tetragonal In2Al2PAs3 [P-4m2, no. 115], neutral In antisite on the Al site (In_Al), 32-atom cell by HSE06 hybrid DFT -> calculated largest eigenvalue gap in the neighborhood of the Fermi level 1.626 eV, calculated ε(lowest unoccupied) − ε(highest occupied) 1.626 eV
KDP-type H6AsNO4 by revM11 -> calculated largest eigenvalue gap in the neighborhood of the Fermi level 11.64 eV, calculated ε(lowest unoccupied) − ε(highest occupied) 11.64 eV
monoclinic In3Ga3Al2N8 [Pm, no. 6], neutral vacant N site (Va_N) (site 2 of 8), 32-atom cell by DFT (PBEsol) -> calculated largest eigenvalue gap in the neighborhood of the Fermi level 1.525 eV, calculated ε(lowest unoccupied) − ε(highest occupied) 0.000 eV
natisite-type Na2TiGeO5, neutral H at an interstitial site (H_i), 36-atom cell by HISS -> calculated largest eigenvalue gap in the neighborhood of the Fermi level 3.197 eV, calculated ε(lowest unoccupied) − ε(highest occupied) 3.076 eV, net spin magnetisation per cell 1 Bohr magnetons, maximum atom-resolved spin moment 0.697 Bohr magnetons
tetragonal Rb2MnCl5Br [I4mm, no. 107], neutral Cl antisite on the Br site (Cl_Br), 36-atom cell by DD-RSH-CAM (remark: doubtful) -> calculated largest eigenvalue gap in the neighborhood of the Fermi level 3.415 eV
hexagonal MgMoN2 [P6_3/mmc, no. 194], Pt incorporated on the Mo sublattice (Pt_Mo), 1 in 8 by PBEsol+U -> calculated largest eigenvalue gap in the neighborhood of the Fermi level 0.263 eV, calculated ε(lowest unoccupied) − ε(highest occupied) 0.000 eV
Ba2ZnO3 [C2/c] by OFR2 -> calculated largest eigenvalue gap in the neighborhood of the Fermi level 2.931 eV, calculated ε(lowest unoccupied) − ε(highest occupied) 2.931 eV
SmTaO4 [P2/c] by HSE06 hybrid DFT (remark: doubtful) -> calculated largest eigenvalue gap in the neighborhood of the Fermi level 4.431 eV [lab value: SmTaO4 (C2/c): optical gap 3.68 eV (diffuse reflectance)]
monoclinic K2H2FeOF5 [C2/c, no. 15] by DFT (PBEsol) -> calculated largest eigenvalue gap in the neighborhood of the Fermi level 1.273 eV, calculated ε(lowest unoccupied) − ε(highest occupied) 1.273 eV
monoclinic In2GaBP4 [Pm, no. 6] by GW (G0W0@HSE06) -> calculated largest eigenvalue gap in the neighborhood of the Fermi level 1.032 eV, calculated ε(lowest unoccupied) − ε(highest occupied) 1.032 eV
rhombohedral YCd2SbO6 [R3, no. 146], Sn incorporated on the Sb sublattice (Sn_Sb), 1 in 4 by HSE06 hybrid DFT (remark: doubtful: the run may have ended in a false, metastable or unconverged electronic or spin state) -> calculated largest eigenvalue gap in the neighborhood of the Fermi level 3.130 eV, calculated ε(lowest unoccupied) − ε(highest occupied) 0.000 eV
Pd3Zn2O8 [C2/m] by r2SCAN meta-GGA -> calculated largest eigenvalue gap in the neighborhood of the Fermi level 1.246 eV, calculated ε(lowest unoccupied) − ε(highest occupied) 1.246 eV
trigonal sulfur (S) [P3_2, no. 145] by r²SCAN+D3(BJ)-ATM -> calculated largest eigenvalue gap in the neighborhood of the Fermi level 2.197 eV, calculated ε(lowest unoccupied) − ε(highest occupied) 2.197 eV [lab value: S (Fddd): band gap 2.6 eV (300 K)]
3C-aluminum nitride, Ru incorporated on the Al sublattice (Ru_Al), 12.5% Ru by HSE06 hybrid DFT -> calculated largest eigenvalue gap in the neighborhood of the Fermi level 1.644 eV, calculated ε(lowest unoccupied) − ε(highest occupied) 0.000 eV, net spin magnetisation per cell 1 Bohr magnetons, maximum atom-resolved spin moment 0.514 Bohr magnetons [lab value: undoped AlN (zinc blende, F-43m): band gap 5.34 eV (indirect)]
tetragonal Ba2CdH6 [I4/mmm, no. 139] by HSE06 hybrid DFT -> calculated largest eigenvalue gap in the neighborhood of the Fermi level 2.210 eV, calculated ε(lowest unoccupied) − ε(highest occupied) 2.210 eV
scheelite-type lutetium orthovanadate, Au incorporated on the vanadium sublattice (Au_V), 25% Au by DD-r²SCANH -> calculated largest eigenvalue gap in the neighborhood of the Fermi level 3.266 eV, calculated ε(lowest unoccupied) − ε(highest occupied) 3.266 eV [lab value: undoped LuVO4 (I41/amd): band gap 3.8 eV (single crystal)]
palladium tetrafluoride (PdF4), 2D sheet by HSE06 hybrid DFT -> calculated largest eigenvalue gap in the neighborhood of the Fermi level 0.805 eV, calculated ε(lowest unoccupied) − ε(highest occupied) 0.805 eV
B-gadolinium oxide by HSE06 hybrid DFT -> calculated largest eigenvalue gap in the neighborhood of the Fermi level 5.066 eV, calculated ε(lowest unoccupied) − ε(highest occupied) 5.066 eV, maximum atom-resolved spin moment 6.931 Bohr magnetons [lab value: optical gap 5.1 eV (roughly, at an unstated temperature, by electron energy-loss spectroscopy, on a thinned polycrystal)]
orthorhombic perovskite strontium zirconate [Pnma, no. 62], In incorporated on the Zr sublattice (In_Zr), 1 in 8 by DFT (PBEsol) -> calculated largest eigenvalue gap in the neighborhood of the Fermi level 3.758 eV, calculated ε(lowest unoccupied) − ε(highest occupied) 0.000 eV
monoclinic In2GaP3 [P2_1, no. 4], Pb incorporated on the In sublattice (Pb_In) (site 2 of 2), 1 in 8 by r2SCAN meta-GGA -> calculated largest eigenvalue gap in the neighborhood of the Fermi level 0.426 eV, calculated ε(lowest unoccupied) − ε(highest occupied) 0.000 eV
rhombohedral ScGaO3 [R3, no. 146] by r²SCAN+rVV10 -> calculated largest eigenvalue gap in the neighborhood of the Fermi level 4.687 eV, calculated ε(lowest unoccupied) − ε(highest occupied) 4.687 eV
tetragonal Y6ZnGeN8 [P-42m, no. 111], neutral vacant N site (Va_N) (next to 3 Y and 1 Zn), 32-atom cell by HSE06 hybrid DFT -> calculated largest eigenvalue gap in the neighborhood of the Fermi level 0.512 eV, calculated ε(lowest unoccupied) − ε(highest occupied) 0.000 eV
SnGe3Si2N8 [R-3m], neutral Sn vacancy, 56-atom cell by optB88-vdW -> calculated largest eigenvalue gap in the neighborhood of the Fermi level 0.571 eV, calculated ε(lowest unoccupied) − ε(highest occupied) 0.000 eV
monoclinic Al6PAs5 [Cm, no. 8] by HSE06@PBE -> calculated largest eigenvalue gap in the neighborhood of the Fermi level 2.169 eV, calculated ε(lowest unoccupied) − ε(highest occupied) 2.169 eV